Formula & Space group & System & Functional & Remark & Result & lab value \\
\hline
SnSi$_2$Ge$_3$(11$\bar{2}$0) surface & #156 & 6.1 Å film, hydrogen-capped & PET-OMat-S (machine-learned potential) & - & surface energy referenced to the bulk and molecular H$_2$ 0.137 J m⁻² & - \\
tetragonal hafnium dioxide(100) surface & - & 7.2 Å film & rVV10 & - & theoretical energy band gap 3.62 eV & bulk HfO2 (phase not stated): band gap = 5.8 eV \\
Sr$_2$MnO$_4$(001) surface & #139 & 18.8 Å film & DFT (PBE) & not the ground state & E$_{surf}$ 0.53 J m⁻² & - \\
PbSi$_3$C$_4$ & #156 & - & DFT (PBE) & - & unit-cell edge length a 3.245 Å; cell length c 10.81 Å & - \\
W2SSe3 & Pmc21 & sheet, 2 layers & PBE+D3(BJ) & - & energy of cleavage 0.60 J m⁻² & - \\
Ca$_4$PSbO(100) surface & #107 & 4.5 Å film & DFT (PBEsol) & - & average nearest-neighbor distance ⟨d$_{NN}$⟩ 2.500 Å; film thickness (nucleus to nucleus) 4.211 Å; smallest interatomic separation 2.211 Å & - \\
hcp aluminium & - & - & DFT (PBEsol) & - & volume 16.3 A^3/atom & Al (Fm-3m): volume = 16.60 Å³/atom (diffraction) \\
GeCrTe3 & - & sheet & DFT (PBEsol) & - & maximum local spin moment 2.796 Bohr magnetons & - \\